Computed values

Task: estimate the GGA-PBEsol result for CdZn4Se5 (I-4m2).
Answer: formation energy -0.64 eV/atom

Task: estimate the GGA-PBE result for Hf$_2$NbTi$_3$C$_6$ (C2/m, monoclinic) (-2.4% biaxial strain in the (001) plane).
Answer: density of states within about 0.4 eV of the Fermi level 0.209 states/eV per atom, energy relative to the unstrained cell 26.32 meV/atom and mean in-plane stress, positive in tension -15.87 GPa

Task: estimate the PBE+D3(BJ) result for Se$_2$S (C2, monoclinic) (-1% biaxial strain in the (001) plane).
Answer: longest distance from Se to its first shell of neighbours 2.439 Å and strain normal to the (001) plane 0.469 %

Q: What does GFN1-xTB (tight binding) give for GaAlP$_2$ (P3m1, trigonal) (at 6 GPa)?
A: The lowest optical phonon at the zone centre (negative if imaginary) is 60.35 cm⁻¹.

Q: What does GGA-PBE give for SnGe2O6 (C2) (-2% biaxial strain in the (010) plane) (remark: doubtful)?
A: The hole mass (harmonic mean over directions) is 4.400 m_e.

Task: estimate the PBE+D3(BJ) result for CrVS$_4$ (P2/m, monoclinic) (+1% biaxial strain in the (001) plane).
Answer: lattice constant a 5.473 Å, lattice constant b 3.230 Å, lattice constant c 5.527 Å, density 3.929 g/cm³, mean distance to the nearest neighbour 2.326 Å and shortest distance from V to its first shell of neighbours 2.326 Å

Q: What does GGA-PBEsol give for TiVMn$_2$B$_2$ (Fmm2, orthorhombic) (+4.5% shear strain between [010] and [100])?
A: The mean distance to the nearest neighbour is 2.172 Å, the shortest distance from V to its first shell of neighbours is 2.194 Å and the longest distance from V to its first shell of neighbours is 2.841 Å.

Task: estimate the revPBE+D3(BJ) result for InGa$_4$Sb$_5$ (I$\bar{4}$m2, tetragonal).
Answer: volume 29.7 Å³/atom

Q: What does GGA-PBE give for Sr$_3$HfTi$_2$O$_9$ (P4/mmm, tetragonal) (at 8 GPa)?
A: The volume is 12.4 Å³/atom.

Q: What does GGA-PBEsol give for MnTe$_2$ (Pa$\bar{3}$, cubic)?
A: The density of states within about 0.4 eV of the Fermi level is 0.867 states/eV per atom, the spin polarisation near the Fermi level is -78.69 % and the largest spin moment on one atom is 1.179 μB.
Experiment gives it an ordered moment of 4.28 μB (for Mn, at 4 K).

Q: What does GGA-PBE give for MgZnSn$_2$O$_6$ (R3, rhombohedral) (on the lattice of MgZnGe2O6)?
A: The hole mass (harmonic mean over directions) is 1.795 m_e.

Task: estimate the PET-OMat-S (machine-learned potential) result for Mn$_5$CdSe (P4/mmm, tetragonal) (+1.6% biaxial strain in the (001) plane, other dimensions held).
Answer: energy relative to the unstrained cell 3.354 meV/atom and mean in-plane stress, positive in tension 1.948 GPa

Q: What does MACE-MPA-0 (machine-learned potential) give for Sn$_2$GeSi$_5$ (Cm, monoclinic)?
A: The bulk modulus is 68 GPa.

Q: What does GW (G₀W₀@PBE) give for SrTiO$_3$ (Pm$\bar{3}$m, cubic) (at 20 GPa)?
A: The computed smallest direct gap is 3.850 eV.
When SrTiO3 (cubic perovskite, Pm-3m) at ambient pressure is measured, the smallest direct gap is 3.77 eV (single crystal, 300 K, spectroscopic ellipsometry).

Task: estimate the DFT-LDA result for MgCd$_2$Zn$_2$Te$_5$ (Imm2, orthorhombic) (+2% biaxial strain in the (001) plane).
Answer: mean electron effective mass 0.08 m_e

Task: estimate the AM05 result for W$_5$Ge$_3$Si$_7$ (Fmm2, orthorhombic).
Answer: density of states within about 0.4 eV of the Fermi level 0.174 states/eV per atom

Q: What does MACE-MPA-0 (machine-learned potential) give for orthorhombic tridymite (SiO$_2$) (C222$_1$, orthorhombic)?
A: The shear modulus (Hill average) is 30.00 GPa and the Young's modulus (Hill average) is 63.85 GPa.
Measurements on SiO2 (amorphous, fused quartz) find a shear modulus of 31 GPa (293 K). Measurements on SiO2 (amorphous, vitreous silica) find a Young's modulus of 75 GPa.

Q: What does PBE+U give for Eu$_4$Rh$_7$Pb$_6$ (Im$\bar{3}$m, cubic)?
A: The lattice constant a is 9.147 Å.

Task: estimate the GGA-PBE result for HfIr3Rh3As4 (Amm2) (+2% biaxial strain in the (100) plane, other dimensions held).
Answer: mean distance to the nearest neighbour 2.506 Å and shortest distance from Ir to its first shell of neighbours 2.408 Å

Task: estimate the PBE+D3(BJ) result for Pt$_2$SnTe$_6$ (P$\bar{3}$m1, trigonal) (-2% uniaxial strain along [1-100]).
Answer: lattice constant a 4.036 Å, lattice constant c 16.28 Å, density 9.087 g/cm³, mean distance to the nearest neighbour 2.789 Å, shortest distance from Sn to its first shell of neighbours 2.989 Å and longest distance from Sn to its first shell of neighbours 2.994 Å

Q: What does PET-OMat-S (machine-learned potential) give for RuCu$_4$ (R$\bar{3}$m, rhombohedral)?
A: The elastic constant C44 is 55.62 GPa, the Poisson's ratio (Hill average) is 0.326, the longitudinal speed of sound in a polycrystal is 5.118 km/s, the transverse speed of sound in a polycrystal is 2.599 km/s and the elastic Debye temperature is 374.9 K.

Q: What does GFN1-xTB (tight binding) give for W3MoS4Se4 (Cm) (+0.8% biaxial strain in the (100) plane)?
A: The mean electron effective mass is 0.87 m_e.

Q: What does r²SCAN give for In$_2$AlSb$_2$As (P3m1, trigonal) (+1.2% biaxial strain in the (0001) plane)?
A: The energy relative to the unstrained cell is 2.973 meV/atom and the mean in-plane stress, positive in tension is 1.268 GPa.

Q: What does PBE+SOC give for rhombohedral Ga2AsBr (R3m, rhombohedral) (-0.5% (0001) biaxial strain)?
A: The computed smallest direct gap is 1.125 eV.